C6H14O2S2 (P-1): calculated and measured properties

Volume: calculated: r2SCAN+rVV10 8.86 Å³/atom | lab: 9.92 Å³/atom (293 K, diffraction)